{"compound": "Zn5SnSi", "space_group": "P4/mmm", "method": "SevenNet-0 (machine-learned potential)", "remark": "without LO-TO splitting", "highest phonon wavenumber at q = 0 (without LO–TO splitting) [1/cm]": 214}
{"compound": "Be3Zn2S5", "space_group": "R3m", "method": "GGA-PBEsol", "average electron effective mass [m₀]": 0.40}
{"compound": "Hg3ZnSTe3", "space_group": "R3m", "system": "under biaxial strain of +1.2% in the (11-20) plane", "method": "GGA-PBEsol", "volume per atom [Å3/atom]": 30.6}
{"compound": "LiZnN", "space_group": "F-43m", "method": "MVS", "calculated lowest direct band-gap energy E_dir [eV]": 1.438, "observed": "band gap = 1.91 eV (at an unstated temperature)"}